First-principles data

crystal & symmetry & method & remark & bulk modulus [GPa] & experiment \\
\hline
zirconium palladium germanide ZrPdGe & P6$_3$mc, #186 & PET-MAD-S 1.6 (machine-learned potential) & - & 139 & - \\
Au2Ag3 & Immm & SevenNet-l3i5 (machine-learned potential) & - & 109 & - \\
CsHHfF$_6$ & P1, #1 & PBEsol & - & 5 & - \\
intermetallic Nb$_2$Ru & I4/mcm, #140 & MACE-MPA-0 (machine-learned potential) & - & 210 & - \\
KZnSH & R$\bar{3}$m, #166 & PET-MAD-S 1.6 (machine-learned potential) & - & 36 & - \\
ordered Zr$_{0.5}$Ti$_{0.5}$V$_5$ & C2/m, #12 & PBEsol & - & 167 & - \\
Mg2STe & I-42d & PBEsol & - & 46 & - \\
Ga$_3$AlP$_2$Bi$_2$ & R3m, #160 & PET-OMat-S (machine-learned potential) & - & 48 & - \\
silver aluminum silicide AgAl$_4$Si & I4$_1$/amd, #141 & SevenNet-0 (machine-learned potential) & - & 83 & - \\
SrNi$_2$B$_2$N & I4/mmm, #139 & SevenNet-0 (machine-learned potential) & - & 168 & - \\
AgAlS2 & R-3m & PBEsol & - & 78 & - \\
Y$_4$O$_4$IBr$_3$ & Cm, #8 & rVV10 & - & 41 & - \\
potassium copper antimonide K$_3$Cu$_3$Sb$_2$ & R$\bar{3}$m, #166 & LDA & - & 27 & - \\
intermetallic MgScCuSn & F$\bar{4}$3m, #216 & HSE06 & - & 70 & - \\
Ag$_2$PbGeCl$_6$ & R3, #146 & PBEsol & - & 23 & - \\
cubic perovskite BaSnO$_3$ & - & PBEsol & - & 152 & bulk modulus 145.8 GPa (polycrystal, 95% dense, ultrasonic pulse-echo) \\
La$_4$Zn$_4$As$_3$P & Imm2, #44 & PET-OMat-S (machine-learned potential) & - & 70 & - \\
intermetallic Zr$_3$In & P6$_3$/mmc, #194 & PBEsol & - & 105 & - \\
AcLaTl2Se4 & P2/m & PBEsol & - & 39 & - \\
calcite CaCO3 & R-3c & PBEsol & - & 81 & bulk modulus 74.7 GPa (adiabatic) \\
intermetallic Y$_3$Au$_2$Zn & P4/mmm, #123 & PBEsol & - & 84 & - \\
intermetallic Y$_3$Fe$_2$Hg & P4/mmm, #123 & r2SCAN & not the ground state; doubtful: it relaxed to a cell whose proportions differ from the given one's by over 8% & 65 & - \\
intermetallic ScNi$_4$Pb & Cmmm, #65 & HSE06 & - & 141 & - \\
RbSbO$_2$ & C2/c, #15 & r2SCAN & - & 28 & - \\